First-principles data

MoNbTi₃Si₃ (space group #99) was studied in r2SCAN, where its N(E) within ~0.2 eV of EF equals 0.743 states/eV per atom. Sc4As3Se (space group Pm-3m) was studied in PBEsol, where its N(E) within ~0.2 eV of EF equals 0.229 states/eV per atom, its G_Hill equals 59.77 GPa, its E_Hill equals 147.9 GPa, its second-order elastic constant C11 equals 216.3 GPa, its second-order elastic constant C12 equals 32.93 GPa and its second-order elastic constant C44 equals 44.59 GPa. Zn₂LaBaSi₂ (space group #164) (+2% equibiaxial strain in (0001)) was studied in PBEsol, where its N(E) within ~0.2 eV of EF equals 0.643 states/eV per atom, its strain energy Es equals 8.104 meV/atom and its average in-plane normal stress (+ tensile, − compressive) equals 2.633 GPa. MgZr₂ScN (space group #123) (fixed ScZr₂ZnN cell) was studied in r2SCAN+D3(BJ)+SOC, where its N(E) within ~0.2 eV of EF equals 0.406 states/eV per atom. Within HSE06, Cr₃V₂ (space group #139) (-1% equibiaxial strain in (110)) is found to have a N(E) within ~0.2 eV of EF of 0.495 states/eV per atom, a strain energy Es of 1.888 meV/atom and an average in-plane normal stress (+ tensile, − compressive) of -1.994 GPa. Within r2SCAN+rVV10, Sn₂Co (space group #140) is found to have a N(E) within ~0.2 eV of EF of 0.441 states/eV per atom. Within r2SCAN, Cd₂B (space group #164) (fixed Mg₂B cell) is found to have a N(E) within ~0.2 eV of EF of 0.291 states/eV per atom. Within HSE06, Rh (space group #166) is found to have a N(E) within ~0.2 eV of EF of 0.963 states/eV per atom and a mean Fermi speed of 5.681 10⁵ m/s. V₂TaZrGe₂ (space group #99) was studied in r2SCAN, where its N(E) within ~0.2 eV of EF equals 0.379 states/eV per atom. Ti2Zn3Ga (space group Pmm2) (on the lattice of Zr2Zn3Ga) was studied in optB88-vdW, where its N(E) within ~0.2 eV of EF equals 0.761 states/eV per atom. Within HSE06, TiZrSi₂ (space group #38) is found to have a N(E) within ~0.2 eV of EF of 0.253 states/eV per atom and a mean Fermi speed of 4.510 10⁵ m/s. AlB2-type HfB₂ (+1.5% equibiaxial strain in (10-10)) was studied in r2SCAN, where its N(E) within ~0.2 eV of EF equals 0.092 states/eV per atom, its strain energy Es equals 8.481 meV/atom and its average in-plane normal stress (+ tensile, − compressive) equals 8.922 GPa. ZrNi4In (space group F-43m) was studied in HSE12+SOC, where its N(E) within ~0.2 eV of EF equals 0.507 states/eV per atom. HfSnS2Te2 (space group P3m1) was studied in r2SCAN+D3(BJ)+SOC, where its N(E) within ~0.2 eV of EF equals 0.172 states/eV per atom. Cu₂AgIr (space group #123) was studied in MVS, where its N(E) within ~0.2 eV of EF equals 0.825 states/eV per atom and its mean Fermi speed equals 3.709 10⁵ m/s. MoHf₂Sb (space group #123) was studied in TPSS, where its N(E) within ~0.2 eV of EF equals 0.684 states/eV per atom and its mean Fermi speed equals 4.264 10⁵ m/s. Within MS0, Al₃Ti₄ (space group #191) is found to have a N(E) within ~0.2 eV of EF of 0.513 states/eV per atom. Rh₂Ir₃La (space group #191) was studied in MS-PBEl, where its N(E) within ~0.2 eV of EF equals 1.202 states/eV per atom. Within N12, FeNi2Te4 (space group C2/m) (at 5 GPa) (remark: doubtful: the average over energy may be far from the value at the Fermi level itself, and can even change the other way) is found to have a N(E) within ~0.2 eV of EF of 0.732 states/eV per atom. Within HSE06, W₆NbTa (space group #65) is found to have a N(E) within ~0.2 eV of EF of 0.263 states/eV per atom. Within HSE06, AgPtMg₄Ge₂ (space group #187) is found to have a N(E) within ~0.2 eV of EF of 0.278 states/eV per atom. Mn₂GeSe₄ (space group #65) (fixed Mn₂SnSe₄ cell) was studied in r2SCAN, where its N(E) within ~0.2 eV of EF equals 0.169 states/eV per atom and its highest spin moment of any atom equals 4.448 Bohr magnetons. Within r2SCAN, cubic FeBaO₃ (+1.2% equibiaxial strain in (111)) is found to have a N(E) within ~0.2 eV of EF of 0.120 states/eV per atom, a spin polarization near the Fermi level of 86.62 %, a highest spin moment of any atom of 3.428 Bohr magnetons, a strain energy Es of 3.860 meV/atom and an average in-plane normal stress (+ tensile, − compressive) of 4.127 GPa. As measured, Pd3Fe (ordered, Pm-3m) at ambient pressure has an ordered moment of 3.1 μB (for Fe). Within MS-PBEl, L12 Pd₃Fe (space group #221) (at 2.5 GPa) is found to have a N(E) within ~0.2 eV of EF of 0.702 states/eV per atom, a mean Fermi speed of 3.740 10⁵ m/s, a spin polarization near the Fermi level of -42.71 % and a highest spin moment of any atom of 3.434 Bohr magnetons. Within r2SCAN, α-Bi is found to have a N(E) within ~0.2 eV of EF of 0.071 states/eV per atom. Within vdW-DF-C09, Cd₃MgBa₂Ge₄ (space group #21) (-0.5% equibiaxial strain in (001)) (remark: doubtful) is found to have a N(E) within ~0.2 eV of EF of 0.314 states/eV per atom. Within MS-PBEl, V₂CGe (space group #194) (shear strain of +3.38% between the [1-100] and [11-20] directions) is found to have a N(E) within ~0.2 eV of EF of 0.584 states/eV per atom. BiCu₃Te₄ (space group #139) was studied in r2SCAN+SOC, where its N(E) within ~0.2 eV of EF equals 0.569 states/eV per atom. Within LDA, Ga₃ZnTi₃Ge₂ (space group #189) (fixed Sc₃ZnGa₃Ge₂ cell) is found to have a N(E) within ~0.2 eV of EF of 0.843 states/eV per atom. CuAgCoTi (space group #99) (at 4 GPa) was studied in PBEsol, where its N(E) within ~0.2 eV of EF equals 0.900 states/eV per atom, its mean Fermi speed equals 2.136 10⁵ m/s, its intraband plasma frequency ωp (isotropic average) equals 3.699 eV, its free-carrier plasma energy in the ab plane equals 4.131 eV, its Drude ħω_p (c-axis component) equals 2.631 eV and its ρ × λ (directional average) equals 11.61 10⁻¹⁶ Ω m². As measured, unstrained TaC (Fm-3m) has a plasma energy of 7.9 eV (fit to optical phase data). rock-salt TaC (space group Fm-3m) (+2.25% shear strain between [001] and [110]) was studied in LDA, where its N(E) within ~0.2 eV of EF equals 0.309 states/eV per atom, its mean Fermi speed equals 9.485 10⁵ m/s, its intraband plasma frequency ωp (isotropic average) equals 8.332 eV, its ρ × λ (directional average) equals 6.876 10⁻¹⁶ Ω m², its strain energy Es equals 3.418 meV/atom and its shear component of the stress tensor equals 4.503 GPa. Within HSE03+SOC, ZnAgAuPt (space group #99) is found to have a N(E) within ~0.2 eV of EF of 0.238 states/eV per atom and a mean Fermi speed of 11.56 10⁵ m/s.